With HSE06, we obtain for Ag2CuPO4 (space group P1) a V/N of 13.4 Å3/atom.
Calculations on Nb2TiS6(0001) (space group P63/mcm) (slab: large) with the study of adsorption in BEEF-vdW (on RPBE's structures) yield a σ_BEEF-vdW(ΔE_ads(H)) of 0.27 eV.
Calculations on Cu2YO4 (space group C2/c) with r2SCAN+U+rVV10 yield a shear modulus of 73 GPa and an elastic modulus of 193 GPa.
With r2SCAN+U, we obtain for Tl2Ba5Mn5(SO4)12 (space group P2) an E_form of -2.04 eV per atom.
With PBEsol, we obtain for RuCoSr2O6 (space group P4/mbm) a calculated band gap of 0.00 eV.
Calculations on AuP5O13 (space group Pc) with r2SCAN+rVV10 yield an E_form of -1.98 eV per atom.
With r2SCAN+rVV10, we obtain for Sn20Cu19I (space group R-3m) a fraction of the Wulff shape covered by the predominant {hkl} family of 60 %, an elongation of the Wulff polyhedron of 1 and a formation energy of a 5 nm nanoparticle of 0.111 eV per atom.
Calculations on Hf5MgN6 (space group C2/m) with r²SCAN yield a magnetization M of 0.00 μB/atom.
With RPBE, we obtain for orthorhombic lead hafnate (space group Pbam) (compare: mixture) a volume V from the Hammer–Hansen–Nørskov functional (RPBE) of 14.90 Å3/atom and a ΔE_f (RPBE) of -2.353 eV per atom. Experiment gives PbHfO3 (Pbam) a volume of 14.12 Å³/atom (diffraction).
Calculations on Ca9Lu2O12 (space group C2/m) with HSE06 yield a V/N of 14.2 Å3/atom.
Calculations on La3GeN (space group Pm-3m) with r²SCAN yield a calculated band gap of 0.00 eV.
Calculations on NaTaN2 (space group Fd-3m) with r²SCAN yield an E_form of -1.05 eV per atom.
With r²SCAN, we obtain for the (0001) surface of NaTa2N3 (space group P63/mmc) an E_vac − E_F of 2.47 eV.
With r²SCAN, we obtain for Ba3Si6O9N4 (space group P3) a shear modulus of 57 GPa and an elastic modulus of 143 GPa.
With the study of a defect (r2SCAN, against HSE06's band edges), we obtain for a Sb substitutional on Te (Sb_Te) in ordered SiTe1.25Se0.75 (space group I-4c2) a formation energy of the defect with the Fermi level at mid-gap, under growth conditions that favour it of 1.49 eV.
With r²SCAN, we obtain for apatite-type Gd5Si3O12N (remark: the magnetic order is undecided) a magnetization M of 0.00 μB/atom.
Calculations on CuRaO2 (space group P42/mmc) with r2SCAN+U yield an E_form of -1.75 eV per atom.
Calculations on Mg2ZrTe4 (space group Cmmm) with r2SCAN+rVV10 yield a magnetization M of 0.00 μB/atom.
With HSE06, we obtain for In5Ga3O12 (space group P63/mmc) a calculated band gap of 2.98 eV.
Calculations on platinum monogermanide (space group C2221) with r²SCAN yield a crystal density of 13.00 g/cm³, an atomization energy per atom of 5.22 eV per atom and a total density of states (TDOS) at E_F of 0.361 per eV per atom.
Calculations on InTlO2 (space group R-3m) with HSE06 yield a calculated smallest direct band-gap energy E_g,dir of 2.04 eV and a calculated energy gap including spin-orbit interaction of 1.22 eV.
With HSE06, we obtain for AgY15Ba32O48F16 (space group Cm) a calculated energy gap including spin-orbit interaction of 2.54 eV.
With r²SCAN, we obtain for AcB6 (space group P-6m2) a calculated band gap of 0.00 eV.
Calculations on SnLa6Te7(-212) (space group P-1) with r²SCAN yield a r2SCAN energy change on adsorption of H2 without dissociation of -0.15 eV.